Calculated properties

r²SCAN predicts that K5CuP2 [R-3m] (remark: doubtful) has a hole conductivity effective mass (directional harmonic mean) of 2.789 m0. r2SCAN+rVV10 predicts that Pb2SiC [R3m, No. 160] has a cell volume per atom of 21.4 Å³/atom. r²SCAN gives LaY2Ni4Zn2 [C2/m] a formation energy per atom of -0.42 eV per atom. PET-OMat-S (machine-learned potential) gives NiAl2 [Fm-3m] (on the lattice of NiSi2) (remark: without LO-TO splitting) a highest phonon wavenumber at q = 0 (without LO–TO splitting) of 374 1/cm. HSE06@PBE predicts that SnMg2F6 [P-62m] has a calculated direct band gap of 5.457 eV. r²SCAN gives CrB3 [R-3m, No. 166] a second-order elastic constant C33 of 335.9 GPa, a second-order elastic constant C44 of 232.6 GPa, a VRH Poisson's ratio of 0.199, a polycrystalline P-wave velocity of 11.01 km s⁻¹, a transverse sound velocity v_t of the polycrystalline aggregate of 6.747 km s⁻¹ and a θ_D from the mean sound velocity of 1113 K. r²SCAN gives Fe2Se3O12 [P21/c] (remark: not the ground state) a cell length a of 8.579 Å, a lattice parameter b of 8.933 Å, a lattice constant c of 14.61 Å, a crystallographic density D_x of 3.900 g/cm3, an avg. NN distance r_NN of 1.679 Å and a β (conventional cell) of 124.7 °. Experimentally, Fe2Se3O12 (P21/c) has a = 8.53, b = 8.888 Å (single crystal, single-crystal X-ray diffraction, on the paper's own axes). SevenNet-0 (machine-learned potential) gives Cd5ZnSSe5 [P3m1, No. 156] a frequency of the lowest Γ-point optical mode (negative values denote imaginary frequencies) of 21.33 1/cm.